Computed values

| compound | space group | system | lab value | theory | remark | conduction band minimum below the vacuum level [eV] |
|---|---|---|---|---|---|---|
| MgCaCl4 | P2/m | atomically thin sheet, 2-layer | - | DFT (LDA) | - | 3.24 |
| Mg3Br5Cl | - | atomically thin sheet | - | DFT-PBEsol | - | 2.45 |
| AlN | - | (10-10)-oriented surface, t_film = 10.8 Å | AlN (P63mc): electron affinity 1.9 eV | DFT-PBE | - | 3.02 |
| GaPO4 | I-4 | (100)-oriented surface, t_film = 9.9 Å | - | DFT-PBE | - | 5.15 |
| Bi2Te3 | R-3m | atomically thin sheet, 2-layer | Bi2Te3 (R-3m): electron affinity 5.2 eV | HSE06@PBE | - | 4.21 |
| GeSiO4 | P-421m | (001) surface, 16.7 Å film | - | HSE06@PBE | - | 5.00 |
| alpha-Ga2O3 | - | (0001)-oriented surface, t_film = 6.7 Å | Ga2O3 (C2/m): electron affinity 4 eV | HSE06@PBE | - | 3.63 |
| ThSiO4 | I4_1/amd | (110)-oriented surface, t_film = 12.6 Å | - | r²SCAN+D3(BJ)-ATM | - | 2.49 |
| Pb2SeTe | R-3m | (11-20)-oriented surface, t_film = 4.5 Å | - | DFT-PBE | - | 3.47 |
| rocksalt SrSe | - | (110)-oriented surface, t_film = 13.2 Å | SrSe (Fm-3m): electron affinity 1.77 eV (temperature dependence of conductivity and thermionic emission) | DFT-r2SCAN | - | 1.95 |
| ZnSnO3 | C2/m | (001)-oriented surface, t_film = 5.8 Å | - | DFT-PBE | - | 5.54 |
| orthorhombic CaTiO3 | Pnma | (001) surface, 8.0 Å film | - | DFT-PBE | - | 3.90 |
| monoclinic ZrO2 | P2_1/c | (001)-oriented surface, t_film = 10.6 Å | ZrO2 (phase not stated): electron affinity 2.4 eV | DFT-HSE06 | doubtful: a label or description may not fit the structure that was computed | 2.70 |
| MgCoO2 | Pmn2_1 | (100)-oriented surface, t_film = 4.9 Å | - | DFT-PBE | not the ground state | 3.59 |
| Mg5Zn2O7 | C2/m | (100)-oriented surface, t_film = 9.4 Å | - | HSE06@PBE | - | 2.30 |
| In2PAs | R3m | (11-20)-oriented surface, t_film = 4.3 Å | - | DFT (LDA) | - | 3.72 |
| GeSb2Se4 | R3m | atomically thin sheet, 1 monolayer | - | DFT (LDA) | doubtful | 4.99 |
| low quartz (SiO2) | - | (0001)-oriented surface, t_film = 12.7 Å | SiO2 (amorphous): electron affinity 0.9 eV (298 K) | DFT-r2SCAN | - | 4.19 |
| scheelite-type NaO4I | I41/a | (001) surface, 8.8 Å film | - | PBE0@PBE | - | 4.77 |
| NbNO | I4_1md | (100)-oriented surface, t_film = 3.9 Å | - | DFT-PBE | - | 4.90 |
| antifluorite Na2S | Fm-3m | (111) surface, 11.3 Å film | - | DFT-PBE | - | 1.58 |
| CdI2-type MgBr2 | P-3m1 | atomically thin sheet, 1 monolayer | - | PBEsol+D3(BJ) | - | 1.91 |
| ZnO | - | (10-10)-oriented surface, t_film = 5.6 Å | electron affinity 4.6 eV (single crystal, (10-10) face, sputtered and annealed, extrapolated to time zero after annealing, ARUPS) | DFT (LDA) | - | 4.98 |
| BiSbTe3 | R3m | sheet, 1 layer | - | PBE+D3 | doubtful | 4.35 |
| MoW2S6 | - | atomically thin sheet | - | rSCAN | - | 4.31 |
| zincblende AlP | F-43m | (110)-oriented surface, t_film = 3.9 Å | - | r²SCAN+D3(BJ) | - | 3.68 |
| MgZn3O4 | Cm | (010)-oriented surface, t_film = 4.9 Å | - | HSE06@PBE | - | 3.62 |
| α-CuInSe2 | - | (110)-oriented surface, t_film = 6.1 Å | CuInSe2 (I-42d): electron affinity 4.58 eV | DFT-PBEsol | - | 4.53 |
| rutile TiO2 | - | (110)-oriented surface, t_film = 9.7 Å | TiO2 (rutile, P42/mnm): electron affinity 3.9 eV (approximate) | rVV10 | - | 6.08 |
| In2Ga3P5 | Cm | (010) surface, 4.0 Å film | - | DFT-PBE | - | 3.62 |
| CaZnO2 | R-3m | (11-20)-oriented surface, t_film = 8.0 Å | - | HSE03 | - | 2.10 |
| BaNCSCl | P2_1/m | (010)-oriented surface, t_film = 4.6 Å | - | DFT-PBE | - | 2.21 |